Computed values

| compound | space group | system | method | remark | result | lab value |
|---|---|---|---|---|---|---|
| MnP-type ZrTe | Pnma | (001) surface, 10.5 Å film | GGA-PBE | - | N(E) within ~0.2 eV of E$_F$ 0.925 states/eV per atom | - |
| BaSrTi2O6 | Fm-3m | - | r2SCAN meta-GGA | doubtful: it includes the strain energy of another functional's geometry | alloy formation enthalpy from the Pm-3m parent compounds SrTiO$_3$ and BaTiO$_3$ 7.608 meV atom⁻¹ | - |
| Ba3GaN3 | - | (0001) film, about 8 Å thick (on the ordered crystal's own axes), with Sc for the outermost Ga | GGA-PBEsol | - | electron affinity (EA) 2.04 eV | - |
| HfTi$_3$Si$_8$ | C2 | Al on the Si site (next to 2 Hf, 6 Si and 4 Ti), 1 out of 24 | r2SCAN meta-GGA | - | N(E) within ~0.4 eV of E$_F$ 0.246 states/eV per atom | - |
| InBi | P4/nmm | (100) face, 9.9 Å thick film | GGA-PBEsol | - | workfunction 3.98 eV | - |
| SnPt$_2$S$_3$Se$_3$ | Cm | 2D form, 2L | PBE+D3(BJ) | - | energy of cleavage 0.49 J/m² | - |
| TaAs$_2$ | C2/m | P on the As site (5-fold site), doped with 8.33% phosphorus | GGA-PBEsol | - | lattice constant a 9.291 angstrom; lattice parameter b 3.367 angstrom; c 7.737 angstrom; average distance from the dopant site to its 5 nearest neighbors 2.653 angstrom; lattice volume change on a per-atom basis -0.864 % | - |
| LuInO$_3$ | R-3 | (10-11) face, 9.2 Å thick film | GGA-PBEsol | - | surface formation energy 1.80 J/m² | - |
| M'-YTaO4 | P2/c | (010) surface, 5.4 Å film | HSE06@PBE | - | electron affinity (EA) 2.26 eV | - |
| wurtzite CdTe | P6$_3$mc | (11-20) face, 7.0 Å thick film | HSE06@PBE | - | theoretical E$_g$ 2.41 eV | CdTe (P63mc): band gap 1.47 eV (film, UV-Vis absorption) |
| Ag$_3$Rh | Pm-3m | - | GGA-PBEsol | - | cell volume per atom 15.9 Å³/atom | - |
| Hf$_3$Nb$_2$C$_5$ | R-3m | Sc on the Hf site (site 1 of 2), doped with 16.7% scandium | GGA-PBEsol | - | N(E) within ~0.4 eV of E$_F$ 0.260 states/eV per atom | - |